Formula, Symmetry, Case, Theory, Remark, Volume [Å³ per atom], observed
ZrAlZn, I4mm, -, N12, -, 17.4, -
rubidium bisulfide, No. 63, "pressure: 3 GPa, input structure: Ama2", PET-OMat-S (machine-learned potential), -, 22.4, -
TaTiNb₄Si₄, No. 83, biaxially strained by -0.5% in the (001) plane, DFT (r2SCAN), -, 15.6, -
ZrTi₂SSe₅, No. 8, -, rVV10, -, 23.3, -
TaNbCu₃Al₃, No. 99, biaxially strained by -3% in the (001) plane, DFT (r2SCAN), -, 14.2, -
MgZn5S3Se3, P3m1, +1.2% biaxial strain in the (0001) plane, MACE-MPA-0 (machine-learned potential), -, 22.9, -
PdCaF₆, No. 148, -, PET-OMAD-S (machine-learned potential), -, 14.8, volume 14.18 Å³/atom (diffraction)
LaNb₂Ru₃, No. 123, -, DFT-PBEsol, -, 17.5, -
CuGaCl₄, No. 82, -, vdW-DF, doubtful: it relaxed to a cell whose proportions differ from the given one's by over 8%, 27.1, "CuGaCl4 (P-42c): volume 24.90 Å³/atom (288 K, diffraction)"
Ga₄NP₂As, No. 25, -, DFT-PBEsol, -, 18.1, -
ZrSi₂C₃, No. 44, -, DFT-PBEsol, -, 12.0, -
NaY2AgSe4, P2/m, -2% uniaxial strain along [010], DFT (r2SCAN), -, 24.6, -
rutile tungsten(IV) oxide, No. 136, biaxially strained by -1% in the (100) plane, WC, -, 10.9, unstrained WO2 (P21/c): volume 11.09 Å³/atom (diffraction)
SnSi3, Pmma, -, GFN1-xTB (tight binding), -, 24.3, -
TiGaB, P-6m2, -, r2SCAN+D3(BJ), -, 12.0, -
Mg₂Cd₂HgTe₅, No. 160, at a pressure of 4.5 GPa, PET-MAD-S 1.6 (machine-learned potential), -, 31.4, -
BePbS₂, No. 26, -, DFT-PBEsol, -, 22.4, -
RbKNaSb, P63mc, -, rSCAN, -, 39.7, -
Pd2InAl, Fm-3m, -, rev-vdW-DF2, -, 16.3, -
TiMo₂GaC₂, No. 194, -, DFT (LDA), -, 11.6, -
SnGe6C, R3m, -, DFT-PBEsol, -, 21.1, -
Mg₂Ga, No. 194, -, DFT (r2SCAN), -, 20.4, Mg2Ga (P-62c): volume 20.15 Å³/atom (diffraction)
WRu₃Al₂, No. 123, -, HISS, -, 13.6, -
Ti₆PdIn, No. 200, -, r2SCAN+SOC, -, 16.9, -
Fr3CsBr4I4, Amm2, -, PET-MAD-S 1.6 (machine-learned potential), -, 49.1, -
AlBPSb, No. 156, biaxially strained by +1% in the (0001) plane, SevenNet-l3i5 (machine-learned potential), -, 19.9, -
HfSbBi, No. 129, -, DFT (r2SCAN), -, 26.0, -
Cs₂KMoBr₆, No. 225, -, DFT (r2SCAN), -, 37.2, -
stannite-type Ag₂ZnGeS₄, -, -, DFT (r2SCAN), -, 21.4, -
lanthanum yttriate, No. 164, +2% uniaxial deformation along [0001], DFT-PBEsol, -, 14.8, -
Zr₄CdGa, No. 97, +2% uniaxial deformation along [110], DFT-PBEsol, -, 20.8, -
TiSiC2, P-4m2, at 5 GPa, DFT (r2SCAN), -, 11.5, -